## CaGaGe(10-10) (space group P63/mmc), terminated by 0.5 Ca (out of 2 Ca), with Ga (out of GaGe), Ge (out of GaGe), 1.5 Ca (out of 2 Ca) and GaGe beneath
r2SCAN meta-GGA results
work function: 3.37 eV

## AgSiYb(0001) (space group P-62m), Yb3Si-terminated, with Ag3Si2 beneath
r2SCAN meta-GGA results
work function: 3.31 eV

## kagome FeSn(0001), terminated by 2 Sn, with Fe3Sn beneath
r2SCAN meta-GGA results
work function: 4.53 eV
measured: FeSn (hexagonal kagome (alternating Fe3Sn and Sn2 layers), P6/mmm): work function = 4.1 eV (film, (0001) face, secondary electron cut-off photoemission)

## B6Mn5(001) (space group Cmmm), Mn2B4-terminated, with Mn3B2 beneath
r2SCAN meta-GGA results
work function: 4.61 eV

## Al8Fe4Y(110) (space group I4/mmm), terminated by 2 Al, with 2 Al and YFe2 beneath
r2SCAN meta-GGA results
work function: 4.50 eV

## ordered Sn0.75Ge0.25(001) (space group P-4m2), Sn-terminated, with Sn and Ge beneath
r2SCAN meta-GGA results
work function: 4.34 eV

## Pt4Si2Sr3(100) (space group C2/m), terminated by half a layer of Sr, with Sr and PtSi beneath
r2SCAN meta-GGA results
work function: 2.32 eV

## Au2Ba8Pt(001) (space group C2/m), Au-terminated, with 4 Ba beneath
r2SCAN meta-GGA results
work function: 2.46 eV

## orthorhombic FeMnP(001) (space group Pnma), Mn-terminated, with P beneath
r2SCAN meta-GGA results
work function: 4.22 eV

## MgTlY(11-21) (space group P-62m), terminated by half a layer of MgTl, with 2 Tl beneath
r2SCAN meta-GGA results
work function: 4.01 eV

## La2CP (space group P1), (010) surface, ending in P over La
r2SCAN meta-GGA results
work function: 2.96 eV

## LiErGe (space group P-62m), (0001) surface, ending in Li3Ge2 over Er3Ge
r2SCAN meta-GGA results
work function: 3.70 eV

## half-Heusler BiCuMg(100) (space group F-43m), terminated by half a layer of Cu, with MgBi beneath
r2SCAN meta-GGA results
work function: 4.04 eV

## Ti4SnS8 (space group R-3m), (10-11) surface, ending in 2 S over 2 Ti
r2SCAN meta-GGA results
work function: 5.67 eV

## N3Zr4(100) (space group C2/m), N-terminated, with 2 Zr beneath
r2SCAN meta-GGA results
work function: 4.81 eV

## LaOSe2V(001) (space group C2/m), terminated by half a layer of Se, with half a layer of V, half a layer of Se and LaSe beneath
r2SCAN meta-GGA results
work function: 5.40 eV

## O32TaTi15(100) (space group P-4m2), Ti4O8-terminated, with Ti3TaO8 beneath
r2SCAN+U results
work function: 3.94 eV

## Cr3NSn(100) (space group P-4m2), CrSn-terminated, with Cr2N beneath
r2SCAN meta-GGA results
work function: 4.51 eV

## half-Heusler RhSbTi(100), terminated by half a layer of Rh, with TiSb beneath
r2SCAN meta-GGA results
work function: 3.83 eV

## Cr5InSe8(40-1) (space group Cm), Se-terminated, with Cr, Se, 2 Se, Cr and In beneath
r2SCAN meta-GGA results
work function: 5.40 eV

## ScPd2Zn2 (space group C2/m), (100) surface, ending in Sc over Pd
r2SCAN meta-GGA results
work function: 2.75 eV

## CaSnZn(0001) (space group P63mc), Ca-terminated, with Sn beneath
r2SCAN meta-GGA results
work function: 2.49 eV

## SrCaCuGeSi2 (space group Fmmm), (010) surface, ending in 0.5 Sr (out of SrCa) over CuGeSi2
r2SCAN meta-GGA results
work function: 1.89 eV

## Sc2SbSe (space group Pnma), (100) surface, ending in Sb (out of SbSe) over Sc, Sc, Se (out of SbSe), SbSe, Sc, Sc, Sc, Sc, SbSe and SbSe
r2SCAN meta-GGA results
work function: 4.09 eV